Computed values

When 8H-SiC (biaxially strained by +0.5% in the (0001) plane) is calculated with PBEsol (remark: without LO-TO splitting), the top zone-centre optical mode is 935 cm⁻¹. Measurements on unstrained SiC (3-layer polytype, F-43m) find a highest zone-centre phonon of 795 cm⁻¹ (Raman).
We ran rev-vdW-DF2 on ZnAs₂Te (R3m, rhombohedral) (remark: without LO-TO splitting) and found that its top zone-centre optical mode is 249 cm⁻¹.
When ordered HgS₀.₇₅Se₀.₂₅ (I4/mmm, tetragonal) (in the Cd₄S₃Se lattice) is calculated with r2SCAN (remark: without LO-TO splitting), the top zone-centre optical mode is 249 cm⁻¹.
We ran PBEsol on TiSiN₂O (Cc, monoclinic) (remark: without LO-TO splitting) and found that its top zone-centre optical mode is 949 cm⁻¹.
When In₃Ga₄P₄As₃ (R3m, rhombohedral) is calculated with PET-OMat-S (machine-learned potential) (remark: without LO-TO splitting), the top zone-centre optical mode is 345 cm⁻¹.
When PdAl2 (Fm-3m) is calculated with LDA (remark: without LO-TO splitting), the top zone-centre optical mode is 289 cm⁻¹.
When W4Se5STe2 (P1) is calculated with MACE-MPA-0+D3(BJ) (machine-learned potential) (remark: without LO-TO splitting), the top zone-centre optical mode is 354 cm⁻¹.
When CaBiAsO₆ (P312, trigonal) is calculated with r2SCAN (remark: without LO-TO splitting), the top zone-centre optical mode is 663 cm⁻¹.